First-principles data

Crystal	Space group	Functional	Estimated Stokes shift of Ce³⁺ [eV]	Estimated width of each of Ce³⁺'s two emission bands at 300 K [meV]
rhombohedral ordered NaBa1.5Sr1.5CaB3N6	R-3m	an estimate of Ce³⁺'s light (PBEsol ΔSCF and a learned potential's force constants)	0.30	232